{"formula": "MnCuNaSe2", "sg": "Cm, No. 8", "case": "Br_Se (next to 1 Cu and 3 Mn), 1 in 12", "xc": "HSE06 hybrid DFT", "calculated widest band gap in the vicinity of the Fermi level [eV]": 0.869, "calculated highest occupied to lowest unoccupied eigenvalue gap [eV]": 0.869, "total spin moment per cell [μ_B]": 1, "largest atomic spin magnetic moment [μ_B]": 4.425}
{"formula": "alpha-cristobalite SiO2", "sg": "P4_12_12, No. 92", "case": "C_O, 3.12% C", "xc": "DFT-LDA", "remark": "doubtful", "calculated widest band gap in the vicinity of the Fermi level [eV]": 2.723, "lab value": "undoped SiO2 (phase not stated): band gap 9.0 eV (300 K)"}
{"formula": "SnS2", "sg": "I41/amd", "case": "substitutional Re impurity at the Sn site, site fraction 1/8", "xc": "N12", "remark": "doubtful: the moment doesn't fit the electron count, so bands are partly filled on this k-mesh", "calculated widest band gap in the vicinity of the Fermi level [eV]": 0.269, "calculated highest occupied to lowest unoccupied eigenvalue gap [eV]": 0.000, "lab value": "undoped SnS2 (P-3m1): band gap 2.2 eV (298 K, direct)"}
{"formula": "Ag3TeSe3Br", "sg": "R3m, No. 160", "case": "Sb_Se, 1 in 12", "xc": "DD-r²SCANH", "calculated widest band gap in the vicinity of the Fermi level [eV]": 1.405, "calculated highest occupied to lowest unoccupied eigenvalue gap [eV]": 1.405, "total spin moment per cell [μ_B]": 1, "largest atomic spin magnetic moment [μ_B]": 0.490}
{"formula": "ordered Sc0.25Ga0.5Al0.25N", "sg": "Pm, No. 6", "case": "Pb_Sc, 1 in 4", "xc": "HSE06 hybrid DFT", "calculated widest band gap in the vicinity of the Fermi level [eV]": 1.798, "calculated highest occupied to lowest unoccupied eigenvalue gap [eV]": 0.791, "total spin moment per cell [μ_B]": 0.988, "largest atomic spin magnetic moment [μ_B]": 0.210}
{"formula": "PtK2I6", "sg": "P4/mnc, No. 128", "case": "Br_I (5-fold site), 1 in 24", "xc": "HSE06 hybrid DFT", "calculated widest band gap in the vicinity of the Fermi level [eV]": 1.511, "calculated highest occupied to lowest unoccupied eigenvalue gap [eV]": 1.511, "lab value": "undoped PtK2I6 (P4/mnc): band gap 1.36 eV (powder)"}
{"formula": "ordered Mg0.125Zn0.875S0.875Te0.125", "sg": "P1, No. 1", "case": "neutral Mg_Zn (site 2 of 7), 32-atom cell", "xc": "r²SCAN+SOC", "calculated widest band gap in the vicinity of the Fermi level [eV]": 1.590, "calculated highest occupied to lowest unoccupied eigenvalue gap [eV]": 1.590}
{"formula": "Te2SeO7", "case": "sheet", "xc": "mBEEF", "calculated widest band gap in the vicinity of the Fermi level [eV]": 3.538, "calculated highest occupied to lowest unoccupied eigenvalue gap [eV]": 3.538}